DFT results

compound, space group, case, method, result, observed
PbGeTe2, R3m, (01-12) surface, r²SCAN+rVV10, γ_surf 0.4 J m⁻², -
GeP, R3m, -, DFT (r2SCAN), volume 23 Å³/atom, "GeP (C2/m): volume 20.75 Å³/atom (90 K, diffraction)"
Zr2CoNiGeSb, R3m, -, DFT (r2SCAN), bulk modulus B 144 GPa, -
Al2WO6, P42/mnm, "temperature: 300, mass of: W, mass: 27.0", "Boltzmann equation in r²SCAN, with W's mass set to 27", "relative coherence contribution to the lattice thermal conductivity at 300 K (BTE, r2SCAN, one element's mass changed) 4.50 %; 4-phonon to total scattering rate ratio τ_4ph⁻¹/τ_tot⁻¹ for heat-carrying modes with one element's mass rescaled (phonon BTE, r2SCAN, 300 K) 4.0 %; κ-weighted median phonon MFP at 300 K with mass substitution on one element (Boltzmann transport, r2SCAN meta-GGA) 30.8 nm; r2SCAN phonon thermal conductivity in the a direction at 300 K from Boltzmann transport theory with one element's mass artificially altered 20.63 W/(m·K); phonon thermal conductivity along the b axis at T = 300 K from r²SCAN Boltzmann transport calculations with the mass of one atomic species modified 20.63 W/(m·K); c-axis lattice thermal conductivity at 300 K from the Boltzmann transport equation in r2SCAN with the atomic mass of one element altered 21.93 W/(m·K)", -
monoclinic GdNbO₄ (gadolinium niobate), C2/c, -, "r²SCAN, quasi-harmonic to first order", r2SCAN-calculated average linear thermal expansivity at T = 300 K 11.0 ppm/°C; r2SCAN Grüneisen parameter γ at 300 K 1.76; (∂P/∂T)_V at 300 K (r2SCAN) 4.39 MPa/K; coefficient of thermal expansion αa in the a direction at 300 K calculated with r2SCAN 21.6 ppm/°C; linear thermal expansion coefficient along the b axis at 300 K (r2SCAN) 13.0 ppm/°C; axial thermal expansivity (1/c)(dc/dT) at 300 K from the r2SCAN meta-GGA -5.6 ppm/°C, -
tetragonal ordered Mg₀.₅Zn₀.₅O, P4̄m2, "temperature: 300, grain: 20", "Boltzmann equation in PET-MAD, on a structure that the potential relaxed and DFT didn't", mean LTC in 20 nm grains at 300 K from Boltzmann transport calculations using a machine-learned force field 11.13 W/(m·K), -
hexagonal LiAg₂Sb, P6₃/mmc, -, G0W0@r²SCAN, "τe at 2 eV (G₀W₀) 8.4 fs; hot-electron inelastic mean free path at 2 eV calculated with G0W0 5.8 nm; hot-electron inelastic mean free path at 5 eV calculated with G0W0 1.9 nm; quasihole lifetime at 2 eV from one-shot GW 8.5 fs; hole λ_inel (2 eV, G₀W₀) 6.1 nm", -
rhombohedral Mg₂Sc₃AlS₈, R3̄m, (112̄3) slab, DFT (r2SCAN), γ_surf 0.8 J m⁻², -